Computed values

Compound; Symmetry; Case; Theory; Remark; Result; measured
cubic AlFe₂V; Fm3̄m, #225; -; MACE-MPA-0 (machine-learned potential); -; "longitudinal sound speed in the polycrystalline material 7.647 km s⁻¹; transverse sound velocity vt of the polycrystalline aggregate 4.387 km s⁻¹; Debye temperature ΘD from the average sound velocity 638.5 K"; -
monoclinic MoWS₂Se₂; Cm, #8; +1.6% uniaxial deformation along [010]; PBE+D3(BJ); -; mean atomic volume 18.8 Å3/atom; -
hexagonal ScLuY₂O₆; P6̄m2, #187; -; DFT (PBEsol); -; "elastic tensor component C13 99.36 GPa; elastic tensor component C33 219.9 GPa; elastic tensor component C44 75.19 GPa; Poisson's ratio (Hill) 0.309; longitudinal sound speed in the polycrystalline material 6.465 km s⁻¹; transverse sound velocity vt of the polycrystalline aggregate 3.396 km s⁻¹"; -
monoclinic Ge₃Si₅; Cm, #8; -; DFT-LDA; doubtful: the gap is so narrow that the bands may be inverted; hole effective mass (harmonic mean over directions) 0.176 m_e; -
rhombohedral SnSi₅C₆; R3, #146; -; DFT (PBE); -; me* 0.39 m_e; -
monoclinic P₂Se₃; P2₁/c, #14; -; SevenNet-0+D3(BJ) (machine-learned potential); -; bulk modulus B 19 GPa; -
monoclinic SnGe₃S₄; Pm, #6; +0.5% uniaxial deformation along [100]; DFT-LDA; doubtful: so small a gap may close between the k-points; calculated bandgap 0.03 eV; Ge0.75Sn0.25S (Pnma): band gap 1.4 eV (nanostructure, diffuse reflectance)
monoclinic GaLiCl₄; C2/m, #12; -1.5% uniaxial deformation along [010]; PET-OMat-S+D3(BJ) (machine-learned potential); -; mean atomic volume 20.9 Å3/atom; -